First-principles data

Q: What does Boltzmann equation in the hybrid HSE06 give for NaScS2 (R-3m, no. 166) (temperature: 300)?
A: The orientation-averaged phonon thermal conductivity at 300 K calculated with the HSE06 hybrid functional is 6 W/(m K), the smallest eigenvalue of κ_lat (HSE06, phonon BTE, T = 300 K) is 2.85 W/(m K), the κ_L,max/κ_L,min at 300 K (HSE06, BTE) is 2.66, the mean ratio of phonon linewidth to phonon frequency at 300 K from the Boltzmann equation with HSE06 force constants is 1.52 % and the wave-like tunneling fraction of κ_L at 300 K from the Boltzmann transport equation with HSE06 is 2.51 %.

Q: What does Boltzmann equation in the hybrid HSE06 give for ordered CdSe0.5S0.5 (P-4m2, no. 115) (temperature: 300)?
A: The orientation-averaged phonon thermal conductivity at 300 K calculated with the HSE06 hybrid functional is 11.7 W/(m K), the smallest eigenvalue of κ_lat (HSE06, phonon BTE, T = 300 K) is 11.56 W/(m K), the κ_L,max/κ_L,min at 300 K (HSE06, BTE) is 1.02, the mean ratio of phonon linewidth to phonon frequency at 300 K from the Boltzmann equation with HSE06 force constants is 2.23 % and the wave-like tunneling fraction of κ_L at 300 K from the Boltzmann transport equation with HSE06 is 0.50 %.

Task: estimate the Boltzmann equation in the hybrid HSE06 result for Hg2Sb2O7 (C2/c) (temperature: 300).
Answer: orientation-averaged phonon thermal conductivity at 300 K calculated with the HSE06 hybrid functional 2.76 W/(m K), smallest eigenvalue of κ_lat (HSE06, phonon BTE, T = 300 K) 2.45 W/(m K), κ_L,max/κ_L,min at 300 K (HSE06, BTE) 1.36, HSE06 average phonon linewidth-to-frequency ratio at 300 K 2.4 % and wave-like tunneling fraction of κ_L at 300 K from the Boltzmann transport equation with HSE06 18.13 %

Task: estimate the Boltzmann equation in the hybrid HSE06 result for ordered CdTe0.5S0.5 (I-42d, no. 122) (temperature: 300).
Answer: orientation-averaged phonon thermal conductivity at 300 K calculated with the HSE06 hybrid functional 5.4 W/(m K), smallest eigenvalue of κ_lat (HSE06, phonon BTE, T = 300 K) 5.35 W/(m K), κ_L,max/κ_L,min at 300 K (HSE06, BTE) 1.00, mean ratio of phonon linewidth to phonon frequency at 300 K from the Boltzmann equation with HSE06 force constants 1.32 % and wave-like tunneling fraction of κ_L at 300 K from the Boltzmann transport equation with HSE06 1.64 %

Task: estimate the Boltzmann equation in the hybrid HSE06 result for CsTiMoO4(AsO4) (P3, no. 143) (temperature: 300).
Answer: orientation-averaged phonon thermal conductivity at 300 K calculated with the HSE06 hybrid functional 0.90 W/(m K), smallest eigenvalue of κ_lat (HSE06, phonon BTE, T = 300 K) 0.40 W/(m K), κ_L,max/κ_L,min at 300 K (HSE06, BTE) 2.85, mean ratio of phonon linewidth to phonon frequency at 300 K from the Boltzmann equation with HSE06 force constants 7.28 % and wave-like tunneling fraction of κ_L at 300 K from the Boltzmann transport equation with HSE06 39.17 %

Task: estimate the Boltzmann equation in the hybrid HSE06 result for rutile germanium dioxide (temperature: 300).
Answer: orientation-averaged phonon thermal conductivity at 300 K calculated with the HSE06 hybrid functional 46.5 W/(m K), smallest eigenvalue of κ_lat (HSE06, phonon BTE, T = 300 K) 38.29 W/(m K), κ_L,max/κ_L,min at 300 K (HSE06, BTE) 1.64, mean ratio of phonon linewidth to phonon frequency at 300 K from the Boltzmann equation with HSE06 force constants 0.89 % and wave-like tunneling fraction of κ_L at 300 K from the Boltzmann transport equation with HSE06 0.55 %
Measurements on GeO2 (P42/mnm) find a thermal conductivity of 52.9 W/(m K) (film, 1100 nm, along c, 300 K, time-domain thermoreflectance).

Q: What does Boltzmann equation in the hybrid HSE06 give for Th6Ni5Bi8 (I-4) (temperature: 300)?
A: The orientation-averaged phonon thermal conductivity at 300 K calculated with the HSE06 hybrid functional is 3.6 W/(m K), the smallest eigenvalue of κ_lat (HSE06, phonon BTE, T = 300 K) is 3.43 W/(m K), the κ_L,max/κ_L,min at 300 K (HSE06, BTE) is 1.08, the mean ratio of phonon linewidth to phonon frequency at 300 K from the Boltzmann equation with HSE06 force constants is 0.66 % and the wave-like tunneling fraction of κ_L at 300 K from the Boltzmann transport equation with HSE06 is 4.58 %.

Q: What does Boltzmann equation in the hybrid HSE06 give for PbCu2O2 (C2/c) (temperature: 300)?
A: The orientation-averaged phonon thermal conductivity at 300 K calculated with the HSE06 hybrid functional is 3.48 W/(m K), the smallest eigenvalue of κ_lat (HSE06, phonon BTE, T = 300 K) is 2.82 W/(m K), the κ_L,max/κ_L,min at 300 K (HSE06, BTE) is 1.57, the mean ratio of phonon linewidth to phonon frequency at 300 K from the Boltzmann equation with HSE06 force constants is 2.13 % and the wave-like tunneling fraction of κ_L at 300 K from the Boltzmann transport equation with HSE06 is 5.09 %.

Q: What does Boltzmann equation in the hybrid HSE06 give for cristobalite-type boron arsenate (temperature: 300)?
A: The orientation-averaged phonon thermal conductivity at 300 K calculated with the HSE06 hybrid functional is 42.5 W/(m K), the smallest eigenvalue of κ_lat (HSE06, phonon BTE, T = 300 K) is 35.05 W/(m K), the κ_L,max/κ_L,min at 300 K (HSE06, BTE) is 1.32, the mean ratio of phonon linewidth to phonon frequency at 300 K from the Boltzmann equation with HSE06 force constants is 0.76 % and the wave-like tunneling fraction of κ_L at 300 K from the Boltzmann transport equation with HSE06 is 0.24 %.

Q: What does Boltzmann equation in the hybrid HSE06 give for Mg4VO5 (R-3m) (temperature: 300) (remark: without scattering by spins)?
A: The orientation-averaged phonon thermal conductivity at 300 K calculated with the HSE06 hybrid functional is 25.4 W/(m K), the smallest eigenvalue of κ_lat (HSE06, phonon BTE, T = 300 K) is 16.10 W/(m K) and the κ_L,max/κ_L,min at 300 K (HSE06, BTE) is 1.87.

Task: estimate the Boltzmann equation in the hybrid HSE06 result for NdCrB4 (Cmmm, no. 65) (temperature: 300) (remark: without scattering by electrons or spins, k-mesh untested; metallic, and in good metals electrons carry most of the heat; the lattice part leaves out scattering by electrons, so may be too high).
Answer: orientation-averaged phonon thermal conductivity at 300 K calculated with the HSE06 hybrid functional 39.6 W/(m K), smallest eigenvalue of κ_lat (HSE06, phonon BTE, T = 300 K) 33.93 W/(m K) and κ_L,max/κ_L,min at 300 K (HSE06, BTE) 1.44

Q: What does Boltzmann equation in the hybrid HSE06 give for CsAgCuTaTe4 (Ama2, no. 40) (temperature: 300)?
A: The orientation-averaged phonon thermal conductivity at 300 K calculated with the HSE06 hybrid functional is 0.23 W/(m K), the smallest eigenvalue of κ_lat (HSE06, phonon BTE, T = 300 K) is 0.13 W/(m K), the κ_L,max/κ_L,min at 300 K (HSE06, BTE) is 2.71, the mean ratio of phonon linewidth to phonon frequency at 300 K from the Boltzmann equation with HSE06 force constants is 5.55 % and the wave-like tunneling fraction of κ_L at 300 K from the Boltzmann transport equation with HSE06 is 27.38 %.